compound, space group, method, effective isotropic shear modulus μ [GPa], isotropic Young's modulus [GPa], orientation-averaged Poisson's ratio, elastic stiffness c11 [GPa], elastic stiffness c12 [GPa], elastic stiffness c13 [GPa], measured
K2Mg(CO3)2, R-3m, PBE, 26.1, 66.5, 0.275, 146, 48.2, 20.2, -
alpha-gallium arsenate, -, PBE+D3, 21.7, 54.5, 0.255, 53.7, 22.1, 24.6, "C11 59.3 GPa (by Brillouin spectroscopy, on a single crystal), C12 21.1 GPa (single crystal, Brillouin spectroscopy)"
alpha-thallium, -, revPBE+D3, 8.27, 22.9, 0.382, 40.3, 29.5, 24.2, "shear modulus 2.71 GPa, Young's modulus 8 GPa (hcp), Poisson's ratio 0.45 (α-Tl, hcp), C11 40.8 GPa (hexagonal, single crystal, 298 K, adiabatic), C12 35.4 GPa (hexagonal, single crystal, 298 K, adiabatic), C13 29 GPa (single crystal, 300 K, ultrasonic pulse-echo)"
delafossite palladium cobaltate, -, HSE06, 106, 276, 0.302, 363, 128, 132, -